[GGA-PBE] YLuO3 (P3m1), -1% biaxial strain in the (11-20) plane: strain-induced change in total energy = 1.771 meV/atom, average in-plane normal stress (+ tensile, − compressive) = -2.004 GPa
[AM05] MoTiCN (R3m), on the lattice of TiZrCN: average DOS within approximately ±0.2 eV of the Fermi level = 0.461 states/eV per atom, average vF = 4.338 10⁵ m/s
[GGA-PBE] ScSbSTe2, sheet: calculated bandgap = 0.96 eV
[PBEsol+D3] Li2CdSnS4 (I-42m): conduction-band effective mass = 0.24 mₑ
[HSE06@PBE] β-quartz germanium(IV) oxide: calculated Eg^dir = 5.254 eV; vs expt.: GeO2 (rutile, P42/mnm): band gap = 4.68 eV (10 K, optical absorption)
[DFT-LDA] β-stannous selenide: V/N = 25.5 A^3/atom; vs expt.: SnSe (Fm-3m): volume = 27.27 Å³/atom (diffraction)
[PBE+U] CoLiOSe (R3m) (remark: without LO-TO splitting): highest optical phonon frequency at Γ = 427 cm-1
[SevenNet-l3i5 (machine-learned potential)] AgMg (R-3m), -4.5% biaxial strain in the (0001) plane: strain-induced change in total energy = 22.01 meV/atom, average in-plane normal stress (+ tensile, − compressive) = -4.530 GPa